Computed values

Experimentally, Cs2NaBiCl6 (Fm-3m) has an optical gap of 3.1 eV (powder, diffuse reflectance).
Q: What does r²SCANh give for Cs<sub>2</sub>NaBiCl<sub>6</sub> (Fm-3m, no. 225) (using the r2SCAN-rVV10 relaxed structure)?
A: The calculated band gap is 4.79 eV.

In experiments on NaInSe2 (R-3m), the volume is 23.79 Å³/atom (diffraction).
Q: What does rVV10 give for NaInSe<sub>2</sub> (R-3m, no. 166)?
A: The volume is 25.0 Å³/atom.

Q: What does HISS give for CsLaP4O12 (P21) (on the r2SCAN structure)?
A: The calculated least direct gap is 8.11 eV.

Q: What does optB88-vdW give for perovskite TbScO<sub>3</sub>?
A: The formation energy is -3.86 eV/atom.

When NiCl2 (R-3m) is measured, the band gap is 4.7 eV (single crystal, 100 K, photoconductivity).
Q: What does r²SCAN+rVV10 give for CdCl2-type NiCl<sub>2</sub>?
A: The calculated band gap is 2.34 eV.

Experiment gives MgCu2 (Fd-3m) a = 7.03 Å (C15 (Cu2Mg type)).
Q: What does r²SCAN+D4 give for cubic Laves phase MgCu<sub>2</sub>?
A: The lattice constant a is 6.931 Å.

Experimentally, PtAl (P213) has a formation enthalpy of -199.9 kJ/mol (quoted from the de Boer and Pretorius compilations).
Task: estimate the PBE+D3 result for B20 PtAl (P2<sub>1</sub>3, no. 198).
Answer: formation energy -1.05 eV/atom

Q: What does DFT-r2SCAN give for CeWO<sub>4</sub>Cl (Pc, no. 7)?
A: The spin moment of Ce is 0.91 μB.

As measured, SiS2 (Ibam) has a formation enthalpy of -250.6 kJ/mol (298 K).
Task: estimate the DFT-r2SCAN result for orthorhombic SiS<sub>2</sub>.
Answer: formation energy -0.76 eV/atom

Q: What does r²SCANh give for LaAu2Ge2 (I4/mmm)?
A: The formation energy is -0.66 eV/atom.

Q: What does PBE0 give for orthorhombic Ba2SiO4 (Pnma) (on the r2SCAN structure)?
A: The calculated least direct gap is 7.17 eV.

As measured, ZnGeAs2 (I-42d) has a formation enthalpy of -73.2 kJ/mol.
Q: What does DFT-PBEsol give for chalcopyrite ZnGeAs<sub>2</sub>?
A: The formation energy is -0.13 eV/atom.

Experiment gives RuAs2 (Pnnm) a = 5.428, b = 6.183, c = 2.969 Å (diffraction, on the paper's own axes).
Task: estimate the DFT-HSE06 result for marcasite-type RuAs2 (Pnnm).
Answer: lattice constant a 5.409 Å, lattice constant b 6.177 Å and lattice constant c 2.966 Å

When SiC (F-43m) is measured, the shear modulus is 168 GPa (β, ZnS type), the Young's modulus is 490 GPa (β, whisker), the Poisson's ratio is 0.16 (β, cubic, polycrystal, chemical vapor deposited), the C11 is 395 GPa and the C12 is 142 GPa (cubic).
Task: estimate the revTPSS result for zincblende SiC.
Answer: isotropic shear modulus 187 GPa, isotropic Young's modulus 438 GPa, isotropic Poisson's ratio 0.171, elastic constant C11 388 GPa, elastic constant C12 139 GPa and elastic constant C13 139 GPa

In the lab, NaI (Fm-3m) shows a static permittivity of 7.28 (NaCl structure, 288 K, at 1 MHz).
Q: What does revPBE give for rocksalt NaI?
A: The static dielectric constant is 9.9.

Task: estimate the r²SCANh result for cubic FeGe.
Answer: formation energy 0.16 eV/atom

Experimentally, AlP (F-43m) has an electronic permittivity of 7.54.
Task: estimate the revPBE+D3 result for cubic AlP.
Answer: electronic permittivity 7.94

When CaO (Fm-3m) is measured, the highest zone-centre phonon is 311 cm⁻¹.
Task: estimate the DFT-r2SCAN result for rock-salt CaO (Fm-3m) (remark: without LO-TO splitting).
Answer: highest zone-center phonon frequency 284 cm-1

Task: estimate the r²SCAN0 result for MnI<sub>2</sub> (P-3m1, no. 164).
Answer: volume 35.9 Å³/atom

Experiment gives Ca2N (R-3m) a bulk modulus of 45 GPa (synchrotron powder XRD in a diamond-anvil cell at room temperature).
Q: What does r²SCAN+rVV10 give for Ca<sub>2</sub>N (R-3m, no. 166)?
A: The bulk modulus is 37 GPa.

Q: What does BLYP give for KBaB<sub>5</sub>O<sub>9</sub> (P2<sub>1</sub>/c, no. 14)?
A: The formation energy is -2.67 eV/atom.

In experiments on TiCo (Pm-3m), the shear modulus is 54 GPa, the Young's modulus is 143 GPa, the C11 is 203 GPa (rectangular parallelepiped resonance) and the C12 is 129 GPa (rectangular parallelepiped resonance).
Task: estimate the DFT-HSE06 result for CsCl-type TiCo.
Answer: isotropic shear modulus 106 GPa, isotropic Young's modulus 257 GPa, isotropic Poisson's ratio 0.208, elastic constant C11 272 GPa, elastic constant C12 83.9 GPa and elastic constant C13 83.9 GPa

Q: What does DFT-HSE06 give for half-Heusler HfCoSb (F-43m)?
A: The formation energy is -0.60 eV/atom.

Experiment gives Ni3Al (Pm-3m) a formation enthalpy of -0.407 eV/atom (L1_2).
Task: estimate the r²SCAN0 result for gamma′-Ni3Al (Pm-3m).
Answer: formation energy -0.40 eV/atom